* Sc3Pd2Ge4 [C2/m], Al substituting for Ge (9-fold site), 1 in 12: r2SCAN+D3(BJ) mean density of states in a window of roughly ±0.4 eV centred on E_F 0.414 states/eV per atom
* tetragonal SrLaNiO4 [I4mm], (1 0 0) surface plane, 9.5 Å film: optPBE-vdW (remark: doubtful: it includes the strain energy of another functional's geometry) γ_surf 1.32 J/m2
* monoclinic Hf3TiS2Se6 [C2]: HSE06+D3 theoretical direct band gap 0.957 eV
* Cu6InO8 [Fm-3m]: PBEsol mean density of states in a window of roughly ±0.4 eV centred on E_F 0.451 states/eV per atom, modulus of rigidity (Hill average) 40.63 GPa, Young's modulus (Voigt–Reuss–Hill average) 111.7 GPa, single-crystal elastic constant C11 202.4 GPa, single-crystal elastic constant C12 121.8 GPa, single-crystal elastic constant C44 40.83 GPa
* rhombohedral YLuSc2O6 [R3]: DD-RSH-CAM theoretical maximum bandgap in the neighbourhood of the Fermi energy 7.704 eV, theoretical electronic gap between occupied and empty levels 7.704 eV
* orthorhombic Cu2SnS3 [Cmc2_1], (1 0 0) surface plane, 11.4 Å film: r2SCAN theoretical direct band gap 0.516 eV
* tetragonal Sr2Sb [I4/mmm], Sn atom occupying a Sb lattice site, 1 in 10: LDA net spin magnetisation per cell 1 Bohr magnetons, largest single-site spin moment (m_max) 0.033 Bohr magnetons
* hexagonal Au2Ag7 [P-62m]: PBEsol bulk elastic modulus 127 GPa
* rhombohedral ZnTe [R-3m], two-dimensional structure, 1 layer: rSCAN theoretical E_g 1.33 eV; vs observed: bulk ZnTe (F-43m): band gap = 2.39 eV (2 K)
* trigonal Sn4GeS4Se6 [P3m1], neutral Se-on-Sn antisite (site 2 of 4), 45-atom cell, from the pure elements: r2SCAN+D3(BJ)-ATM E_form 1.84 eV
* La2AlSi [Pmc21], neutral Al vacancy, 32-atom cell: r2SCAN maximum change in position of a host atom 0.135 angstrom
* trigonal TaTi2Sn2Se10 [P3m1], P atom occupying a Se lattice site (site 9 of 10), 1 in 30: r2SCAN+D3(BJ) mean density of states in a window of roughly ±0.4 eV centred on E_F 0.349 states/eV per atom
* Ni2Cu7 [P-62m]: r2SCAN+rVV10 mean density of states in a window of roughly ±0.4 eV centred on E_F 0.635 states/eV per atom
* Mg2Zn3SSe4 [Imm2]: HSE06 theoretical E_g 2.80 eV
* HfTa2Al2 [P4/mbm], (100) surface, 10.7 Å film: HSE06 work function φ 4.12 eV
* tetragonal MnPd4Al5 [P4/mmm], (1 1 0) surface plane, 4.3 Å film: HSE06 (remark: doubtful: it includes the strain energy of another functional's geometry) γ_surf 1.25 J/m2
* Y2BiO2 [I4/mmm], In substituting for Bi, 1 in 5: MACE-MPA-0 (machine-learned potential) substitutional energy 0.76 eV
* tetragonal Pt4NiAg [P4/mmm]: HSE06 theoretical E_g 0.00 eV
* monoclinic PbCd3S4 [Pm], neutral Cd vacancy defect (site 1 of 3), 32-atom cell, from the pure elements: r2SCAN+rVV10 (remark: doubtful: it includes the strain energy of another functional's geometry) E_form 3.27 eV
* 1T-NbS2, Au atom occupying a Nb lattice site, 1 in 9: HSE06+D3(BJ) substitutional energy 4.99 eV
* Hf6ZrC3N4 [C2/m], neutral C interstitial, 42-atom cell, from the pure elements: PET-OMAD-S (machine-learned potential) E_form 4.05 eV
* CuSO4 [P-42c], (101) surface, 7.9 Å film: HSEsol net magnetization 0.17 Bohr magnetons per atom
* Ru2PtAl3 [Cmmm], neutral N interstitial, 24-atom cell, from the pure elements: HSE06 (remark: doubtful: it includes the strain energy of another functional's geometry) E_form 1.76 eV
* orthorhombic Sr2SnO4 [Cmce], In atom occupying a Sn lattice site, 1 in 4: r2SCAN net spin magnetisation per cell 1 Bohr magnetons, largest single-site spin moment (m_max) 0.224 Bohr magnetons
* HgZnSe2 [Pna21], (100) surface, 7.2 Å film: MACE-MPA-0 (machine-learned potential) γ_surf 0.18 J/m2
* Ti3Ir2NiInAl2 [Amm2], neutral Al-on-Ir antisite, 27-atom cell: r2SCAN average outward movement of the atoms coordinating the defect site 0.036 angstrom, maximum change in position of a host atom 0.065 angstrom
* orthorhombic NbW3C4 [Fmm2]: PBEsol mean density of states in a window of roughly ±0.4 eV centred on E_F 0.377 states/eV per atom, modulus of rigidity (Hill average) 244.2 GPa, Young's modulus (Voigt–Reuss–Hill average) 601.5 GPa, ω_max(Γ) of the simulation cell 669.1 cm-1, ΔH_mix relative to WC (P-6m2) and NbC (P-6m2) 3.604 meV atom⁻¹, Poisson's ratio (Voigt–Reuss–Hill average) 0.232
* Cd2Zn4S5Te [P3]: PBEsol average volume per atom 22.3 Å3/atom
* bcc Mo: r2SCAN bulk elastic modulus 272 GPa; vs observed: bulk modulus = 273 GPa (bcc)
* tetragonal Nb6NiCu [I4/mmm]: SevenNet-l3i5 (machine-learned potential) (remark: doubtful: it relaxed to a cell whose proportions differ from the given one's by over 8%; without LO-TO splitting) maximum zone-center phonon frequency (no LO-TO splitting) 191 cm-1
* TaNb3O10 [P1], neutral O vacancy (site 9 of 10), 28-atom cell, from the pure elements: SevenNet-0 (machine-learned potential) E_form 5.21 eV
* tetragonal Ba3CaMg2 [P4/mmm]: LDA (remark: doubtful: it includes the strain energy of another functional's geometry) formation energy per atom 0.00 eV per atom